Calculated properties

According to DFT (r2SCAN), Li3CrMo2O6 (space group C2/m) (remark: not the ground state; doubtful; without LO-TO splitting) has a highest zone-center phonon frequency of 644 cm-1. According to MACE-MPA-0 (machine-learned potential), KNaAsH (space group P3m1) (on the lattice of KNaPH) (remark: without LO-TO splitting) has a highest zone-center phonon frequency of 1814 cm-1. At the DFT (r2SCAN) level, Ba₂CaScSb₂ (space group P4̄m2) (remark: without LO-TO splitting) shows a highest zone-center phonon frequency of 212 cm-1. At the hybrid DFT (HSE06) level, Nb₄WCN₄ (space group P6̄m2) (remark: without LO-TO splitting) shows a highest zone-center phonon frequency of 695 cm-1. At the SevenNet-l3i5 (machine-learned potential) level, LiGaSe₂ (space group P4̄m2) (remark: without LO-TO splitting) shows a highest zone-center phonon frequency of 344 cm-1. According to r²SCAN+D3(BJ), NbWSSe₃ (space group P3m1) (at 2 GPa) (remark: without LO-TO splitting) has a highest zone-center phonon frequency of 410 cm-1. According to DFT (r2SCAN), Sn₄GeSi₃ (space group Pmm2) (remark: without LO-TO splitting) has a highest zone-center phonon frequency of 389 cm-1. According to PET-OMat-S+D3(BJ) (machine-learned potential), MgHg₂Cl₆ (space group C2/m) (remark: without LO-TO splitting) has a highest zone-center phonon frequency of 284 cm-1. According to r²SCAN+D3(BJ), 1T-TaSe₂ (remark: without LO-TO splitting) has a highest zone-center phonon frequency of 269 cm-1. At the DFT (PBEsol) level, BaSr₂Al₄O₉ (space group R3̄m) (remark: without LO-TO splitting) shows a highest zone-center phonon frequency of 754 cm-1. According to DFT (PBEsol), Ti₆Al₂O (space group Fm3̄m) (remark: without LO-TO splitting) has a highest zone-center phonon frequency of 503 cm-1. According to DFT (PBEsol), Ba₂MnZn₂Sb₂O₂ (space group I4/mmm) (remark: without LO-TO splitting) has a highest zone-center phonon frequency of 329 cm-1. According to SevenNet-0 (machine-learned potential), DyMn₂GeSi (space group I4mm) (on the lattice of LaMn2GeSi) (remark: without LO-TO splitting) has a highest zone-center phonon frequency of 308 cm-1. According to PBE0+SOC, BiGaF₆ (space group R3̄) (+0.5% biaxial strain in the (11-20) plane) (remark: without LO-TO splitting) has a highest zone-center phonon frequency of 603 cm-1. According to N12, Al₃As₂Bi (space group Imm2) (on the lattice of Al3As2Sb) (remark: without LO-TO splitting) has a highest zone-center phonon frequency of 370 cm-1. At the HSEsol level, BaAg2Sn3 (space group P6/mmm) (remark: without LO-TO splitting) shows a highest zone-center phonon frequency of 166 cm-1. According to MACE-MPA-0 (machine-learned potential), TaTiW₆ (space group P4/mmm) (remark: without LO-TO splitting) has a highest zone-center phonon frequency of 285 cm-1. According to optB88-vdW, NbSiBi (space group P4/nmm) (remark: without LO-TO splitting) has a highest zone-center phonon frequency of 346 cm-1. According to DFT (r2SCAN), Zr₂Ag₃ (space group P4/nmm) (+1% biaxial strain in the (100) plane) (remark: without LO-TO splitting) has a highest zone-center phonon frequency of 215 cm-1. According to DFT (r2SCAN), KHI₂ (space group C2/c) (remark: without LO-TO splitting) has a highest zone-center phonon frequency of 878 cm-1. At the PET-OMat-S+D3(BJ) (machine-learned potential) level, Sb₂O₃ (space group P2₁/c) (remark: without LO-TO splitting) shows a highest zone-center phonon frequency of 605 cm-1. In the lab, Sb2O3 (Pccn) shows a highest zone-centre phonon of 683.3 cm⁻¹ (powder, Raman). At the PET-MAD-S 1.6 (machine-learned potential) level, Sn₂Pb₃Se₆ (space group C2) (remark: without LO-TO splitting) shows a highest zone-center phonon frequency of 163 cm-1. At the DFT (PBEsol) level, BiGaTeO₆ (space group P312) (remark: without LO-TO splitting) shows a highest zone-center phonon frequency of 676 cm-1. At the hybrid DFT (HSE06) level, IrPdCuAl (space group F4̄3m) (+1% uniaxial strain along [110]) (remark: without LO-TO splitting) shows a highest zone-center phonon frequency of 296 cm-1. At the SevenNet-0 (machine-learned potential) level, Ag₂Ga₂SeSTe₂ (space group P1) (remark: without LO-TO splitting) shows a highest zone-center phonon frequency of 277 cm-1. At the DFT (r2SCAN) level, MgCN₂ (space group R3̄m) (remark: without LO-TO splitting) shows a highest zone-center phonon frequency of 2141 cm-1. According to DFT (r2SCAN), MgCdZnO₃ (space group Cm) (remark: without LO-TO splitting) has a highest zone-center phonon frequency of 547 cm-1. At the DFT (r2SCAN) level, FeRh3Al2 (space group P4/mmm) (remark: without LO-TO splitting) shows a highest zone-center phonon frequency of 384 cm-1. At the hybrid DFT (HSE06) level, AgTlGeCl₆ (space group P312) (remark: without LO-TO splitting) shows a highest zone-center phonon frequency of 307 cm-1. According to DFT (r2SCAN), V5Si (space group Cmmm) (at 1.5 GPa) (remark: without LO-TO splitting) has a highest zone-center phonon frequency of 401 cm-1. According to GFN1-xTB (tight binding), Bi₃GaSe₆ (space group R3m) (on the lattice of Bi3InSe6) (remark: without LO-TO splitting) has a highest zone-center phonon frequency of 235 cm-1. At the DFT (PBEsol) level, antiperovskite Ca₃AuN (-2.4% uniaxial strain along [001]) (remark: without LO-TO splitting) shows a highest zone-center phonon frequency of 397 cm-1.